Calculated properties

L21 Co2HfAl / r²SCAN / net magnetic moment μ 0.00 μB/atom [measured: saturation moment per atom 0.205 μB]
tetragonal CuIn5Se8 in P-42m, #111 / r2SCAN+rVV10 / basal-plane hole effective mass 1.1 m0 / hole effective mass along [001] 9.3 m0
CeMnSi2 in Cmcm / r²SCAN / occupation n_5d per Ce atom 2.4 / occupied Ce 5d band center relative to the Fermi level -2.76 eV / occupation n_4f per Ce atom 1.1 / occupied Ce 4f band center relative to the Fermi level -0.41 eV / occupation n_3d per Mn atom 5.6 / occupied Mn 3d band center relative to the Fermi level -3.02 eV
orthorhombic Ca3Ni3Al in Cmcm, #63 / r²SCAN / L* 78 / CIELAB a* 1 / yellowness (b*) -1 / chroma C* 1
triclinic Ca4IrIn in P-1, #2 / r²SCAN / nearest-neighbour Ir–Ir distance 2.62 Å / shortest Ca–Ir distance 2.89 Å / shortest Ca–In distance 3.29 Å
tetragonal BaMg2NiZn in P4/mmm, #123 / r²SCAN / R at λ = 450 nm 53 % / R at λ = 550 nm 49 % / R at λ = 633 nm 46 % / R at λ = 650 nm 46 %
tetragonal Ta4CoRh in P4/mcc, #124 / r²SCAN / Ta 5d contribution to N(E_F) in states per eV per Ta atom 0.70 / Co 3d contribution to N(E_F) in states per eV per Co atom 0.42 / Rh 4d contribution to N(E_F) in states per eV per Rh atom 0.23
SrPdF4 in Fddd / r²SCAN / hole effective mass along [001] 6.6 m0 / hole eff. mass (a direction) 13 m0 / hole eff. mass (b direction) 15 m0
orthorhombic YAgO3 in Pbcm, #57 / r²SCAN / hole effective mass along [001] 2.2 m0 / hole eff. mass (b direction) 2.3 m0 / hole eff. mass (a direction) 5.8 m0
rhombohedral CaPtO3 in R-3, #148 / r²SCAN / V_zz(Ca) 0.138 ×10²¹ V/m² / calcium electric field gradient (EFG) asymmetry parameter 0.00 / magnitude of e²qQ/h at the Ca site 0.136 MHz / highest ν_NQR(Ca) 0.029 MHz / V_zz(O) -13.2 ×10²¹ V/m² / oxygen electric field gradient (EFG) asymmetry parameter 0.61
orthorhombic La4BiSe2S in Imma, #74 / r2SCAN+rVV10 / formation energy -2.03 eV per atom
Cu3HfSe4 in P-43m / r²SCAN / plasma frequency 2.25 eV / √⟨v_F²⟩ 2.13 ×10⁵ m/s / ρ_0 × λ 21.8 ×10⁻¹⁶ Ω m²